- WRh3 (space group I4/mmm): SOGGA (remark: doubtful: it includes the strain energy of another functional's geometry) ΔH$_f$ -0.25 eV/atom
- monoclinic wolframite ScNbO$_4$: HSE12s calculated widest band gap in the vicinity of the Fermi level 5.570 eV, calculated highest occupied to lowest unoccupied eigenvalue gap 5.570 eV; vs experimental value: optical gap = 4.8 eV (from a fit with excitons, not a Tauc plot, at room temperature, by diffuse reflectance, on a powder)
- Y3Cu4Si2 (space group C2/m), (110) surface, 7.6 Å film: HISS workfunction 3.94 eV
- hexagonal Rh1 Sn1 U1 (space group No. 189), neutral Sn$_{\mathrm{U}}$, cell size N$_{atoms}$ = 27: PBEsol density of states within about 0.4 eV of the Fermi energy 1.804 states/eV per atom, electron spin polarization in an energy window around E$_F$ 73.81 %, M$_{tot}$ per cell 15.66 μB, largest single-site spin moment (m$_{max}$) 1.829 μB
- orthorhombic Ge1 Si3 W2 (space group No. 71): HSE06 calculated energy gap 0.00 eV
- cubic Al2 Co1 Rh1 (space group No. 225), (1 1 0) face, 12.3-Å-thick slab: PBEsol density of states within about 0.2 eV of the Fermi energy 0.452 states/eV per atom
- LaRhNiP2 (space group P4/nmm), (100) surface, 12.2 Å film: TM (remark: doubtful: it includes the strain energy of another functional's geometry) surface energy per unit area 1.46 J/m²
- trigonal Co1 Ru5 (space group No. 164), Ag$_{\mathrm{Ru}}$ (site 5 of 5), 10% Ag doping: PBEsol electron spin polarization in an energy window around E$_F$ -3.32 %